| crystal | space group | measured | theory | remark | result |
|---|---|---|---|---|---|
| monoclinic TiNi3Te5 | P2_1/m | - | r²SCAN+rVV10 | the magnetic order is undecided | maximum local magnetic moment 0.11 μ_B; magnetic polarization J 0.02 T; magnitude of the spin polarisation of the Fermi-level density of states 3 %; lowest energy among non-FM spin configurations, referenced to FM 2 meV per magnetic atom |
| monoclinic MnSi2P4 | Cm | - | r2SCAN meta-GGA | - | maximum local magnetic moment 1.27 μ_B; magnetic polarization J 0.11 T; magnitude of the spin polarisation of the Fermi-level density of states 100 %; lowest energy among non-FM spin configurations, referenced to FM 57 meV per magnetic atom |
| tetragonal Al3ZnPd3Co2 | I4mm | - | r2SCAN meta-GGA | the magnetic order is undecided | maximum local magnetic moment 1.68 μ_B; magnetic polarization J 0.00 T; magnitude of the spin polarisation of the Fermi-level density of states 0.00 %; lowest energy among non-FM spin configurations, referenced to FM -1 meV per magnetic atom |
| AlOsO4 | P-1 | - | r2SCAN meta-GGA | - | maximum local magnetic moment 0.89 μ_B; magnetic polarization J 0.00 T |
| monoclinic Cr3Tb3Te4 | Pm | - | r2SCAN meta-GGA | 4f moments left out | maximum local magnetic moment 3.24 μ_B; magnetic polarization J 0.00 T; magnitude of the spin polarisation of the Fermi-level density of states 0.00 %; lowest energy among non-FM spin configurations, referenced to FM -403 meV per magnetic atom |
| tetragonal V3YSr8O16 | P4/m | - | r²SCAN+U | - | maximum local magnetic moment 0.77 μ_B; magnetic polarization J 0.00 T; lowest energy among non-FM spin configurations, referenced to FM -62 meV per magnetic atom |
| HfMnSn2 | Cm | - | r2SCAN meta-GGA | the magnetic order is undecided | maximum local magnetic moment 3.81 μ_B; magnetic polarization J 0.48 T; magnitude of the spin polarisation of the Fermi-level density of states 15 %; lowest energy among non-FM spin configurations, referenced to FM 0.0 meV per magnetic atom |
| trigonal FeSe2 | P-3m1 | - | r²SCAN+rVV10 | - | maximum local magnetic moment 2.67 μ_B; magnetic polarization J 0.00 T; magnitude of the spin polarisation of the Fermi-level density of states 0.00 %; lowest energy among non-FM spin configurations, referenced to FM -15 meV per magnetic atom |
| KBiIrO6 | P312 | - | r2SCAN meta-GGA | the magnetic order is undecided | maximum local magnetic moment 0.93 μ_B; magnetic polarization J 0.00 T |
| hexagonal Ag4CaO3 | P6_3/mmc | - | r2SCAN meta-GGA | the magnetic order is undecided | maximum local magnetic moment 0.23 μ_B; magnetic polarization J 0.04 T; magnitude of the spin polarisation of the Fermi-level density of states 52 %; lowest energy among non-FM spin configurations, referenced to FM 0.0 meV per magnetic atom |
| orthorhombic Cu7O7AsF5 | Fdd2 | - | r2SCAN meta-GGA | - | maximum local magnetic moment 0.69 μ_B; magnetic polarization J 0.00 T; lowest energy among non-FM spin configurations, referenced to FM -27 meV per magnetic atom |
| hexagonal SnCu3O5 | P6_3/mmc | - | r²SCAN+rVV10 | the magnetic order is undecided | maximum local magnetic moment 0.59 μ_B; magnetic polarization J 0.14 T; magnitude of the spin polarisation of the Fermi-level density of states 5 %; lowest energy among non-FM spin configurations, referenced to FM 0.0 meV per magnetic atom |
| LaHg2 | P6/mmm | - | r2SCAN meta-GGA | - | maximum local magnetic moment 0.12 μ_B; magnetic polarization J 0.03 T; magnitude of the spin polarisation of the Fermi-level density of states 22 %; lowest energy among non-FM spin configurations, referenced to FM 7 meV per magnetic atom |
| Ca2RhGeO6 | P21/c | - | r2SCAN meta-GGA | - | maximum local magnetic moment 0.43 μ_B; magnetic polarization J 0.00 T; lowest energy among non-FM spin configurations, referenced to FM -13.7 meV per magnetic atom |
| MgCr(CO3)2 | P-1 | - | r²SCAN+U+rVV10 | - | maximum local magnetic moment 3.19 μ_B; magnetic polarization J 0.00 T; lowest energy among non-FM spin configurations, referenced to FM -2 meV per magnetic atom |
| orthorhombic Mn4Ca3SrO12 | Pmc2_1 | - | r2SCAN meta-GGA | - | maximum local magnetic moment 2.40 μ_B; magnetic polarization J 0.00 T; lowest energy among non-FM spin configurations, referenced to FM -50 meV per magnetic atom |
| pyrochlore V2Lu2O7 | Fd-3m | ordered moment 0.95 μB (powder, for V, 5 K, SQUID saturation moment per V), saturation moment per atom 0.169 μB (pyrochlore, 4.2 K) | r²SCAN+U | - | maximum local magnetic moment 0.84 μ_B; magnetic polarization J 0.19 T; lowest energy among non-FM spin configurations, referenced to FM 6 meV per magnetic atom |
| orthorhombic IrNiO4 | Cmmm | - | r²SCAN+U | - | maximum local magnetic moment 1.60 μ_B; magnetic polarization J 0.00 T; magnitude of the spin polarisation of the Fermi-level density of states 0.00 %; lowest energy among non-FM spin configurations, referenced to FM -11.2 meV per magnetic atom |
| tetragonal Zn5Co4 | I4/mmm | - | r2SCAN meta-GGA | - | maximum local magnetic moment 1.67 μ_B; magnetic polarization J 0.66 T; magnitude of the spin polarisation of the Fermi-level density of states 61 %; lowest energy among non-FM spin configurations, referenced to FM 32.3 meV per magnetic atom |
| monoclinic CrGa2ScSe6 | Cm | - | r²SCAN+rVV10 | - | maximum local magnetic moment 2.93 μ_B; magnetic polarization J 0.00 T; lowest energy among non-FM spin configurations, referenced to FM -9 meV per magnetic atom |
| monoclinic Cr4Cu8Ge7O24 | P2/m | - | r²SCAN+U | - | maximum local magnetic moment 2.39 μ_B; magnetic polarization J 0.00 T; lowest energy among non-FM spin configurations, referenced to FM -46 meV per magnetic atom |
| BiMnF6 | P21/c | - | r²SCAN+U+rVV10 | the magnetic order is undecided | maximum local magnetic moment 3.30 μ_B; magnetic polarization J 0.00 T; lowest energy among non-FM spin configurations, referenced to FM 0.0 meV per magnetic atom |
| tetragonal PdCoCsAs2 | I-4m2 | - | r2SCAN meta-GGA | - | maximum local magnetic moment 1.74 μ_B; magnetic polarization J 0.00 T; magnitude of the spin polarisation of the Fermi-level density of states 0.00 %; lowest energy among non-FM spin configurations, referenced to FM -77 meV per magnetic atom |
| triclinic CoGe7 | P-1 | - | r2SCAN meta-GGA | - | maximum local magnetic moment 1.07 μ_B; magnetic polarization J 0.00 T; magnitude of the spin polarisation of the Fermi-level density of states 0.00 %; lowest energy among non-FM spin configurations, referenced to FM -20 meV per magnetic atom |